Calculated properties

PET-OMAD-S+D3(BJ) (machine-learned potential) gives hexagonal Cd3SeTe2 (P6_3mc) a formation energy of -0.32 eV/atom.
MS2 predicts that CuInF4 (Cmmm) (remark: doubtful: it includes the strain energy of another functional's geometry) has a formation energy of -1.79 eV/atom.
CHGNet 0.3.0 (machine-learned potential) predicts that tetragonal NaMnSb (sodium manganese antimonide) (P4/nmm) (under uniaxial strain of +2% in the [110] direction, other dimensions fixed) has an energy relative to the unstrained cell of 1.305 meV/atom and a uniaxial stress, positive in tension of 0.871 GPa.
HSE06@PBE gives SnS2 (I-42d) (-4.5% biaxial strain in the (100) plane, other dimensions held) a calculated smallest direct gap of 2.428 eV. As measured, unstrained SnS2 (CdI2 type, P-3m1) has a smallest direct gap of 2.88 eV (single crystal, forbidden direct transitions, optical absorption).
PBE predicts that monoclinic Na2CO3 (ε_biax = +1.2% in the (001) plane) has a longest distance from Na to its first shell of neighbours of 2.757 Å and a strain normal to the (001) plane of -1.127 %.
PBEsol gives a sheet of PbSe (-1% biaxial strain in its plane) a mean distance to the nearest neighbour of 2.795 Å, a height between the outermost atoms of 2.826 Å, a shortest distance from Pb to its first shell of neighbours of 2.795 Å and a longest distance from Pb to its first shell of neighbours of 3.026 Å.
LDA predicts that SrCdSbF (P4/nmm) has an electron effective mass of 0.19 m_e.
PBEsol gives monoclinic ordered In0.5Al0.5Sb (Cm) (ε_biax = +0.75% in the (010) plane) a longest distance from Al to its first shell of neighbours of 2.710 Å and a strain normal to the (010) plane of -0.508 %.
rev-vdW-DF2 predicts that HfPtSe2Te2 (P2/m) has a lattice constant a of 6.196 Å, a lattice constant b of 3.838 Å, a lattice constant c of 6.352 Å, a density of 8.653 g/cm³, a mean distance to the nearest neighbour of 2.657 Å and a β of the conventional cell of 91.52 °.
MEAM (force field) gives L12 FeNi3 a volume of 11.2 Å³/atom. Experimentally, FeNi3 (Pm-3m) has a volume of 11.14 Å³/atom (diffraction).
PBEsol+D3 predicts that monoclinic ordered Mg0.25Zn0.75O (Pm) (ε_biax = +0.75% in the (010) plane) has a calculated band gap of 1.21 eV. Experimentally, Mg0.25Zn0.75O (alloy, wurtzite, P63mc) has a band gap of 3.8 eV (film, 300 K, optical absorption).
r2SCAN predicts that cubic Be-Cu compound BeCu2 (Fd-3m) has a lowest optical phonon at the zone centre (negative if imaginary) of -149.5 cm⁻¹.
HSE06@PBE gives trigonal ordered Mg0.375Zn0.625O (P3m1) (ε_biax = +2% in the (11-20) plane) a calculated band gap of 2.78 eV.
SevenNet-l3i5 (machine-learned potential) predicts that tetragonal Cs3NbO8 (cesium niobium oxide) (I-42m) has a bulk modulus of 21 GPa.
MACE-MPA-0 (machine-learned potential) predicts that monoclinic HfNb2TiC4 (hafnium niobium titanium carbide) (C2/m) (ε_biax = -1.2% in the (001) plane) has a volume of 11.2 Å³/atom.
WC gives HfTaSi (Pnma) a calculated band gap of 0.00 eV.